Computed values

DFT-PBE predicts that RuAl₂B₆ in #166 has a calculated E_g of 0.00 eV.
Measurements on GaN (P63mc) find a C33 of 379 GPa (wurtzite), a C44 of 105 GPa (wurtzite, single crystal, bulk), a Poisson's ratio of 0.18 (single crystal, 298 K), a microindentation hardness of 12 GPa (300 K), a longitudinal speed of sound of 7.799 km/s (single crystal, average of measured single-crystal elastic constants) and a transverse speed of sound of 4.44 km/s (from the single-crystal elastic constants). DFT-PBEsol gives GaN a C33 of 380.4 GPa, a C44 of 91.14 GPa, a Poisson's ratio (Voigt–Reuss–Hill average) of 0.266, an estimated Vickers hardness (empirical correlation) of 16.14 GPa, a longitudinal sound velocity v_l (polycrystalline) of 7.409 km/s and a polycrystalline transverse sound velocity of 4.182 km/s.
PET-OMAD-S (machine-learned potential) gives TiPtSi₂ in #6 an average volume per atom of 15.1 A^3/atom.
DFT-PBEsol gives YSi₂TaO₈ in #119 (+1.5% shear strain between [001] and [110]) an E_strained − E_unstrained of 0.726 meV per atom and a σ_shear of 1.415 GPa.
In experiments on unstrained Al (Fm-3m), the volume is 16.60 Å³/atom (diffraction). SevenNet-0 (machine-learned potential) gives Al (-1.2% biaxial strain in the (110) plane) an average volume per atom of 16.3 A^3/atom.
Measurements on MnSiN2 (Pna21) find a volume of 10.89 Å³/atom (diffraction). DFT-PBEsol predicts that MnSiN₂ in #33 has an average volume per atom of 10.4 A^3/atom.
PBE+U predicts that NaMn₄F₁₃ in #82 has a maximum local spin moment of 3.880 μ_B.
DFT-PBEsol gives ordered Ge₁.₅Si₁.₅N₄ in #174 (+0.8% biaxial strain in the (0001) plane) a calculated E_g of 3.02 eV.
DFT-PBEsol gives ordered K₀.₅Na₀.₅GaO₂ in #2 a total energy with respect to the C2/m-ordered phase of 2.470 meV per atom.
DFT-PBEsol gives Ga4As3Sb in R3m (-2.4% biaxial strain in the (0001) plane) an E_strained − E_unstrained of 13.53 meV per atom and a mean in-plane stress σ_∥ (positive = tensile) of -3.770 GPa.
optB88-vdW predicts that ReSSe in P-6m2 (remark: without LO-TO splitting) has an ω_max(Γ) of 354 1/cm.
SevenNet-l3i5 (machine-learned potential) gives LuFe₆Ge₃Si₃ in #187 an average volume per atom of 13.2 A^3/atom.
PET-OMAD-S (machine-learned potential) gives Be₃Sn in #187 an enthalpy of formation of 0.71 eV atom⁻¹.
rigid-ion Morse (force field) predicts that ordered Zn₂Sn₀.₅Si₀.₅O₄ in #82 has a Voigt–Reuss–Hill shear modulus of 33.08 GPa, a modulus of elasticity (Hill average) of 90.94 GPa, a C11 of 139.3 GPa, a C12 of 100.2 GPa, a C13 of 115.2 GPa and a C33 of 163.9 GPa.
DFT-PBE gives Pb₂GeSe₃ in #164 (+2.4% shear strain between [0001] and [1-100]) an E_strained − E_unstrained of 2.185 meV per atom and a σ_shear of 1.054 GPa.
Measurements on InTe (I4/mcm) find a Debye temperature of 169 K (single crystal, calorimetric, T^3 term of the specific heat). MACE-MPA-0 (machine-learned potential) predicts that InTe in #58 (remark: doubtful: it relaxed to a cell whose proportions differ from the given one's by over 8%) has a Voigt–Reuss–Hill shear modulus of 10.03 GPa, a modulus of elasticity (Hill average) of 25.57 GPa, a Poisson's ratio (Voigt–Reuss–Hill average) of 0.275, a longitudinal sound velocity v_l (polycrystalline) of 2.333 km/s, a polycrystalline transverse sound velocity of 1.300 km/s and a Debye temperature from elastic constants of 133.1 K.